| formula | space group | case | method | remark | result | experiment |
|---|---|---|---|---|---|---|
| In₆TeSe₃S₂ | - | Bi-on-S substitution in a sheet, on 1 of 6 sublattice sites | PBE+D4 | doubtful: the moment doesn't fit the electron count, so bands are partly filled on this k-mesh | calculated widest gap near the Fermi level 1.210 eV; calculated gap between filled and empty levels 0.000 eV | - |
| W₂NbCN₂(112̄0) surface | P6̄m2 | 5.8 Å thick film | PET-MAD-S 1.6 (machine-learned potential) | - | surface energy 3.04 J/m2 | - |
| FeNi | P4/nmm | - | MACE-MPA-0 (machine-learned potential) | - | volume 11.5 Å³/atom | FeNi (P4/mmm): volume = 11.49 Å³/atom (diffraction) |
| Nb₂Ta₃C₅ | C2/m | - | r2SCAN+rVV10 | - | density of states within about 0.4 eV of the Fermi level 0.316 states/eV per atom | - |
| ReMoS₄ | Cm | 2D sheet, 2-layer-thick film | vdW-DF-cx | - | density of states within about 0.2 eV of the Fermi level 0.462 states/eV per atom | - |
| WNb | Cmme | - | DFT-PBEsol | - | volume 16.5 Å³/atom | - |
| SiGe₂S₆ | C2 | - | PET-OMAD-S+D3(BJ) (machine-learned potential) | - | volume 20.8 Å³/atom | - |
| PtTe | R3̄m | neutral Pt vacancy, periodic cell with 28 atoms | rev-vdW-DF2 | - | density of states within about 0.4 eV of the Fermi level 0.492 states/eV per atom | - |
| MgH4ZnO4 | P2/m | - | PBE+D3 | doubtful: it includes the strain energy of another functional's geometry | formation energy -1.49 eV/atom | - |
| In₄O₃Te₃ | P1 | neutral interstitial H atom, periodic cell with 30 atoms | DFT-PBEsol | doubtful: it relaxed to a cell whose proportions differ from the given one's by over 8% | density of states within about 0.4 eV of the Fermi level 0.186 states/eV per atom | - |
| AgP2BiSe6 | R-3 | sheet, 3 layers | DFT (LDA) | doubtful | electron affinity 4.54 eV | - |
| orthorhombic NiGe(010) surface | Pnma | 3.5 Å thick film | DFT-PBE | - | surface energy 1.18 J/m2 | - |
| MnP-type NiSi | Pnma | - | DFT-PBE | - | lattice constant a 5.197 Å; lattice constant b 3.341 Å; lattice constant c 5.631 Å; density 5.896 g/cm³; mean distance to the nearest neighbour 2.288 Å; shortest distance between two atoms 2.288 Å | a = 5.18, b = 3.34, c = 5.62 Å (diffraction, on the paper's own axes), density = 5.99 g/cm³ |
| Al2NP | R3m | S substituting for P, 1 in 7 | DFT-PBE | doubtful: it includes the strain energy of another functional's geometry | substitution energy -0.80 eV | - |
| AlIn₃Cd₂O₈ | R3̄m | - | DFT-PBEsol | - | formation energy -1.76 eV/atom | - |
| GaTe | R3m | - | HSE06@PBE | - | calculated smallest direct gap 0.877 eV | GaTe (P63/mmc): smallest direct gap = 1.45 eV (film, optical transmission) |